Simulation summary

| compound | space group | system | method | remark | result | lab value |
|---|---|---|---|---|---|---|
| Be5Zn | F-43m, #216 | - | DFT-PBEsol | - | bulk modulus 120 GPa | - |
| Ba2CdTeO6 | R-3, #148 | +1.2% (0001) biaxial strain | r²SCAN+D3(BJ)-ATM | - | volume 15 Å³ per atom | - |
| Be2ZnSe2Te | I-4m2, #119 | - | PET-OMat-S (machine-learned potential) | - | bulk modulus 60 GPa | - |
| ordered Sr0.5Ca0.5Te3 | P-4, #81 | - | TASK | - | mean electron effective mass 0.40 electron masses | - |
| HfTaMo2C4 | Cmmm | - | MS0 | - | density of states within about 0.2 eV of the Fermi level 0.400 states/eV per atom | - |
| V3Al | Pm-3n, #223 | +0.75% uniaxial deformation along [110] | MACE-MPA-0 (machine-learned potential) | doubtful: the cells may differ in a second way, such as a distortion that only some of them made, so their differences needn't come from the stated change; without LO-TO splitting | highest zone-center phonon frequency 300 cm⁻¹ | - |
| LaIrGa5 | P4/mmm | on the lattice of LaCoGa5 | WC | - | density of states within about 0.2 eV of the Fermi level 0.302 states/eV per atom | - |
| CaGeF6 | Fm-3m, #225 | - | TASK | - | mean electron effective mass 0.93 electron masses | - |
| Ba2Sb2O7 | Imma, #74 | - | MACE-MPA-0 (machine-learned potential) | - | lowest optical phonon at the zone centre (negative if imaginary) 37.10 cm⁻¹ | - |
| chalcopyrite CuAlTe2 | - | -0.8% (001) biaxial strain | DFT-HSE06 | - | calculated smallest direct gap 2.273 eV; energy relative to the unstrained cell 0.792 meV/atom; mean in-plane stress, positive in tension -0.572 GPa | unstrained CuAlTe2 (I-42d): band gap 2.06 eV |
| Cd4SnSSe4 | R3m, #160 | - | DFT (LDA) | - | volume 22 Å³ per atom | - |
| Sr2FeCuO6 | R-3, #148 | - | DFT-HSE06 | doubtful | volume 11 Å³ per atom | - |
| MgZnGa | P6_3/mmc, #194 | - | PET-OMat-S (machine-learned potential) | - | lowest optical phonon at the zone centre (negative if imaginary) -45.73 cm⁻¹ | - |
| BaSi2 | P6/mmm, #191 | -3% (11-20) biaxial strain | DFT-HSE06 | without LO-TO splitting | highest zone-center phonon frequency 457 cm⁻¹ | BaSi2 (orthorhombic, Pnma): highest zone-centre phonon 486 cm⁻¹ (film, Raman microscopy) |
| Ti2NbC2Si | P-6m2, #187 | - | DFT (LDA) | - | calculated band gap 0.0 eV | - |
| Y4S | R-3m | - | DFT-r2SCAN | - | density 4.362 g/cm³; mean distance to the nearest neighbour 3.102 Å; lattice constant a 3.723 Å; lattice constant c 36.88 Å; mean distance from the Y site to its first shell of neighbours 3.500 Å | - |
| Sr2LaBiO6 | R-3, #148 | - | SevenNet-l3i5 (machine-learned potential) | - | volume 17 Å³ per atom | - |
| CsRbSn2O3 | R-3m | at 4.5 GPa | DFT-r2SCAN | doubtful | mean electronic relative permittivity 4.942; long-wavelength refractive index (mean over directions) 2.223 | - |
| ScAlO3 | Pm-3m, #221 | - | MS2 | - | calculated smallest direct gap 2.664 eV | - |
| MgSbS2Br | C2/m | - | DFT-PBEsol | - | volume 23 Å³ per atom | - |
| HfTi2SnC4 | P3m1, #156 | - | HISS+SOC | - | calculated smallest direct gap 1.794 eV | - |
| V2CoSi2 | Immm | - | PET-OMat-S (machine-learned potential) | - | lowest optical phonon at the zone centre (negative if imaginary) 128.6 cm⁻¹ | - |
| SrSi2 | R-3m, #166 | - | DFT-r2SCAN | doubtful | Drude plasma energy (along c) 2.211 eV | - |
| V8Pt | I4/mmm, #139 | - | DFT-r2SCAN | - | lattice constant a 8.895 Å; lattice constant c 3.044 Å; density 8.310 g/cm³; mean distance to the nearest neighbour 2.553 Å | - |
| Cs2CdSe2 | Ibam, #72 | - | r²SCAN+D3(BJ)-ATM | - | mean electron effective mass 0.28 electron masses | - |
| Ta2NbRh9 | P-3m1 | - | optB88-vdW | doubtful: it includes the strain energy of another functional's geometry | formation energy -0.6 eV per atom | - |
| Na2TaBiO6 | Fm-3m, #225 | - | DFT-HSE06 | doubtful: it includes the strain energy of another functional's geometry | formation energy -1.9 eV per atom | - |
| TiReS3Se | P3m1, #156 | - | rVV10 | - | formation energy -0.8 eV per atom | - |
| RbTlPdF3Br | Pm, #6 | +1% (001) biaxial strain | DFT-PBEsol | - | lowest optical phonon at the zone centre (negative if imaginary) 18.04 cm⁻¹; mean electronic relative permittivity 3.371; long-wavelength refractive index (mean over directions) 1.836 | - |
| VCr2Co6Al3 | Immm, #71 | - | r²SCAN+rVV10 | - | net magnetic moment 0.7 μB per atom | - |
| BiGaF6 | R-3, #148 | +0.5% (11-20) biaxial strain | DFT-PBEsol | - | energy relative to the unstrained cell 0.131 meV/atom; mean in-plane stress, positive in tension 0.273 GPa | - |
| Zr3Te2Se | R32 | - | DFT-r2SCAN | without LO-TO splitting | highest zone-center phonon frequency 230 cm⁻¹ | - |